Calculated properties

Q: What does r²SCAN+U give for LaFe2Si2O8 (P1)?
A: The average volume per atom is 13.5 Å3/atom.

Q: What does r2SCAN give for Ba3GeSi2O9 (Amm2)?
A: The average volume per atom is 17.2 Å3/atom.

Task: estimate the r2SCAN result for Li2PbGeO4 (I-42m).
Answer: average volume per atom 12.1 Å3/atom

Task: estimate the PBE result for AlB2 (P6/mmm).
Answer: average volume per atom 8.6 Å3/atom

Q: What does r2SCAN give for Nb2Ni3Si (P63/mmc)?
A: The average volume per atom is 12.9 Å3/atom.

Task: estimate the r2SCAN result for Li9BN4 (C2/c).
Answer: average volume per atom 9.7 Å3/atom

Task: estimate the r²SCAN+U+rVV10 result for VBr2 (P-3m1).
Answer: average volume per atom 25.6 Å3/atom

Q: What does r²SCAN+rVV10 give for Cs2TlTaS4 (Cmc21)?
A: The average volume per atom is 33.2 Å3/atom.

As measured, Pb2PtO4 (Pbam) has a volume of 16.30 Å³/atom (diffraction).
Q: What does r2SCAN give for Pb2PtO4 (Pbam)?
A: The average volume per atom is 16.5 Å3/atom.

Q: What does r²SCAN+rVV10 give for H10BPO9 (P1)?
A: The average volume per atom is 7.6 Å3/atom.

Task: estimate the HSEsol result for AlSiTe3 (P-31m).
Answer: average volume per atom 28.9 Å3/atom

Q: What does r²SCAN+U+rVV10 give for CsCoWCl6 (Pmma)?
A: The average volume per atom is 29.4 Å3/atom.